First-principles data

PBE gives MoGeSi in I4mm (+3% biaxial strain in the (001) plane) a strain component in the direction normal to (001) of -1.096 %.
HSE06@PBE predicts that ordered Sn0.5Ge0.5O2 in P-42_1m has a theoretical bandgap of 2.38 eV.
WC gives Pt2SiGe in Pmc21 a theoretical bandgap of 0.00 eV.
PBEsol predicts that Mg2Si in Fm-3m has an isotropic aggregate VP of 7.647 km s⁻¹, a shear sound speed (polycrystalline) of 4.789 km s⁻¹ and a ΘD (elastic) of 568.7 K. Experiment gives Mg2Si (Fm-3m) a Debye temperature of 398 K.
GW (G0W0 from PBE) gives zinc-blende ZnS in F-43m a theoretical direct band gap of 3.389 eV. Experimentally, it has a band gap of 3.8 eV (cubic, single crystal).
PBE predicts that BaSnTi2O6 in P4/mmm (remark: doubtful) has a direction-averaged hole mass mh (harmonic mean) of 0.851 m_e.
HSE06@PBE predicts that CaMgH4 in P2_1/m (-2.25% biaxial strain in the (010) plane) has a theoretical bandgap of 3.27 eV.
PBE gives Al3AsSb2 in P3m1 a lowest Γ-point phonon frequency excluding acoustic modes (imaginary reported as negative) of 47.31 cm⁻¹.
MACE-MPA-0 (machine-learned potential) gives ZnHg3S3Te in Pmm2 a V/N of 22.6 Å^3/atom.
SevenNet-0 (machine-learned potential) predicts that Lu2InGaO6 in P-6m2 has an E_form of -2.71 eV per atom.
PBE gives ordered W0.5Mo0.5Al5 in P312 (-1% uniaxial strain along [1-100]) a unit-cell edge length a of 4.878 angstrom, a lattice constant c of 8.899 angstrom, a D_calc of 4.946 g/cm³, an avg. NN distance rNN of 2.753 angstrom, a minimum first-shell coordination distance d_min of Mo of 2.749 angstrom and a largest Mo–ligand distance in the first coordination shell of 2.835 angstrom.
optB86b-vdW predicts that ordered InTe0.5Se0.5 in R3m (remark: without LO-TO splitting) has a top zone-centre optical mode of 204 cm⁻¹.
MACE-MPA-0 (machine-learned potential) predicts that Zr4Al3C6 in P6_3/mmc (-1.5% uniaxial strain along [0001]) has a V/N of 12.3 Å^3/atom.
revPBE+D3(BJ) gives MgCuO2 in P4mm (on the lattice of MgSnO2) an avg. Fermi velocity vF of 6.043 10⁵ m/s.
PBE predicts that HfZrTiN3 in P3m1 (-0.75% biaxial strain in the (0001) plane) has a V/N of 11.1 Å^3/atom.
SCAN gives WNbGe2Si2 in P4mm an E_form of -0.23 eV per atom.
PET-OMat-S (machine-learned potential) predicts that a 2D sheet of GeSb2SeTe3 (+1% biaxial strain in its plane) has a strain energy of 0.845 meV atom⁻¹ and a mean normal membrane stress (tension positive) of 0.623 N/m.
HSEsol gives ordered In0.5Ga0.5Te in R3m a theoretical direct band gap of 0.569 eV.
PBEsol gives KIn2Cl3 in Immm (remark: without LO-TO splitting) a top zone-centre optical mode of 143 cm⁻¹.
PBE+U gives Bi2Ni4O9 in P21 a magnetic moment of 0.00 μB/atom.
r2SCAN predicts that zinc-blende GaSb in F-43m has a Voigt–Reuss–Hill shear modulus of 31.86 GPa, a VRH Young's modulus of 79.42 GPa, an elastic stiffness c11 of 83.52 GPa, an elastic stiffness c12 of 36.60 GPa and an elastic stiffness c44 of 39.10 GPa. As measured, GaSb (F-43m) has a shear modulus of 34 GPa (polycrystal, 298 K), a Young's modulus of 85 GPa (polycrystal, 298 K), a C11 of 88.42 GPa (zincblende, 298 K), a C12 of 40.26 GPa (zincblende, 298 K) and a C44 of 43.16 GPa (298 K, ultrasonic wave velocities).
PBEsol predicts that beta-Si3N4 (-0.8% biaxial strain in the (0001) plane) has a V/N of 10.3 Å^3/atom. As measured, unstrained Si3N4 (P63/m) has a volume of 10.42 Å³/atom (diffraction).
LDA gives strontiofluorite (SrF2) (-1% biaxial strain in the (110) plane) a lowest Γ-point phonon frequency excluding acoustic modes (imaginary reported as negative) of 239.1 cm⁻¹.
LDA predicts that TlO4Cl in F-43m (remark: doubtful) has a direction-averaged hole mass mh (harmonic mean) of 2.132 m_e.
TPSS predicts that anti-K2NiF4-type Ca4As2O (+2% uniaxial strain along [001]) has a CBM effective mass of 0.27 m_e.
PBEsol predicts that GeTaCSn in P3m1 (remark: doubtful) has a density of states within about 0.4 eV of the Fermi energy of 0.486 states/eV per atom.
PBEsol predicts that Sn3GeSi3 in Cm has a density of states within about 0.4 eV of the Fermi energy of 0.084 states/eV per atom.
HSEsol gives Sr2ZrTiO6 in P4/mmm a theoretical direct band gap of 3.647 eV.
r2SCAN gives ZrMoC2 in R-3m (remark: doubtful: it includes the strain energy of another functional's geometry) an E_form of -0.55 eV per atom.
PET-OMat-S (machine-learned potential) gives MnPt5Ni6 in P4/mmm (-2% biaxial strain in the (001) plane) a V/N of 13.0 Å^3/atom.
GLLB-SC predicts that Cd3Hg3Be5ZnS12 in P31m (-4.5% biaxial strain in the (0001) plane, other dimensions held) has a theoretical bandgap of 1.56 eV.
PET-MAD-S 1.6 (machine-learned potential) gives KAlF4 in I-4m2 a Voigt–Reuss–Hill shear modulus of 11.14 GPa, a VRH Young's modulus of 29.32 GPa, an elastic stiffness c11 of 49.27 GPa, an elastic stiffness c12 of 25.66 GPa, an elastic stiffness c13 of 15.15 GPa and an elastic stiffness c33 of 35.85 GPa.